## trigonal Sr-Y-Zn-Ga compound SrYZn2Ga2 in P-3m1
DFT (PBEsol) results
remark: without LO-TO splitting
ω_max(Γ): 211 cm-1

## rhombohedral ordered Mg0.2Zn0.8Se0.6Te0.4 in R3m, (0001)-plane biaxial strain: -1%
PET-OMat-S (machine-learned potential) results
remark: without LO-TO splitting
ω_max(Γ): 312 cm-1

## monoclinic C4O6 in P21/c, pressure: 2 GPa
r2SCAN+D3(BJ) results
remark: without LO-TO splitting
ω_max(Γ): 1920 cm-1

## tetragonal Cs2SeI4 in I4/mmm
r2SCAN+D3(BJ) results
remark: without LO-TO splitting
ω_max(Γ): 138 cm-1

## trigonal Ge6SSeTe4 in P3m1, (0001) plane strained biaxially by -3%, remaining dimensions unchanged
r2SCAN+rVV10 results
remark: without LO-TO splitting
ω_max(Γ): 246 cm-1

## tetragonal Zr-Ag-Ga compound ZrAgGa2 in P4/mmm, pressure: 1.5 GPa
DFT (PBEsol) results
remark: without LO-TO splitting
ω_max(Γ): 230 cm-1

## orthorhombic PNO2F6 in Cmmm, pressure: 1 GPa
r2SCAN+D3(BJ) results
remark: without LO-TO splitting
ω_max(Γ): 2457 cm-1

## hexagonal lutetium copper germanide LuCuGe in P63/mmc, lattice parameters set to LuCuSi values
PET-OMAD-S (machine-learned potential) results
remark: without LO-TO splitting
ω_max(Γ): 267 cm-1

## tetragonal scandium palladium carbide Sc3PdC in I4/mcm
DFT (PBEsol) results
remark: without LO-TO splitting
ω_max(Γ): 559 cm-1

## Cs2RbMg3H9 in R-3m, -3% uniaxial strain along [11-20]
LC-ωPBE results
remark: without LO-TO splitting
ω_max(Γ): 1331 cm-1

## zircon-type lutetium orthovanadate
DFT (r2SCAN) results
remark: without LO-TO splitting
ω_max(Γ): 922 cm-1
experiment: highest zone-centre phonon = 899 cm⁻¹ (Raman)

## AuCoPd2As2 in P-4m2
DFT (PBEsol) results
remark: without LO-TO splitting
ω_max(Γ): 235 cm-1

## monoclinic ordered WSe0.25Te1.75 in Cm, +1.6% strain along the [001] axis, no transverse cell relaxation
r2SCAN+rVV10 results
remark: without LO-TO splitting
ω_max(Γ): 262 cm-1

## rhombohedral beryllium manganese oxide BeMn3O6 in R3
DFT (r2SCAN) results
remark: without LO-TO splitting
ω_max(Γ): 860 cm-1

## orthorhombic chromium tetraboride in Immm
DFT (r2SCAN) results
remark: without LO-TO splitting
ω_max(Γ): 960 cm-1

## tetragonal CdBeGe2As4 in I-4, uniaxial [001] strain of +1%
PET-OMat-S (machine-learned potential) results
remark: without LO-TO splitting
ω_max(Γ): 463 cm-1